{"formula": "tetragonal Na2BaP2", "sg": "I4/mmm", "xc": "GGA-PBEsol", "calculated energy band gap [eV]": 0.00}
{"formula": "cubic TiIrCo4", "sg": "F-43m", "xc": "GGA-PBEsol", "C44 [GPa]": 112.8, "largest atomic spin magnetic moment [μB]": 1.506, "ν (Hill average)": 0.310, "longitudinal sound velocity v_l (polycrystalline) [km s⁻¹]": 5.870, "aggregate shear-wave velocity V_S [km s⁻¹]": 3.078, "θ_D from the mean sound velocity [K]": 450.8}
{"formula": "CaMgAsBr", "sg": "P4/nmm", "xc": "GGA-PBEsol", "formation energy per atom [eV per atom]": -1.21}
{"formula": "beta-molybdenum monoboride", "sg": "Cmcm", "measured": "MoB (I41/amd): volume = 10.23 Å³/atom (diffraction)", "xc": "r²SCAN", "V/N [Å3/atom]": 10.3}
{"formula": "TiNb2CN2", "sg": "P-3m1", "xc": "WC", "DOS near E_F (about ±0.2 eV) [states/eV per atom]": 0.435}
{"formula": "HfZrO4", "sg": "Pc", "xc": "r²SCAN", "formation energy per atom [eV per atom]": -3.76}
{"formula": "trigonal K2La2SSe3", "sg": "P3m1", "xc": "r²SCAN", "electron effective mass [m_0]": 0.72}
{"formula": "Ti3Mg5", "sg": "Pmmm", "xc": "LDA+SOC", "DOS near E_F (about ±0.2 eV) [states/eV per atom]": 1.171, "largest atomic spin magnetic moment [μB]": 0.231, "maximum magnitude of the site-projected orbital moment [μB]": 0.003}
{"formula": "rhombohedral BaBi2Te4", "sg": "R-3m", "xc": "vdW-DF3-opt1", "calculated minimum direct energy gap [eV]": 0.474}
{"formula": "MgZn4SSe4", "sg": "R3m", "xc": "GGA-PBEsol", "formation energy per atom [eV per atom]": -0.79}
{"formula": "TiRhCu2", "sg": "P4/mmm", "xc": "HSE", "lowest zone-center optical phonon frequency (negative if imaginary) [1/cm]": 156.1}
{"formula": "tetragonal KInH2F4", "sg": "I422", "xc": "r²SCAN", "hole conductivity effective mass (directional harmonic mean) [m_0]": 0.933}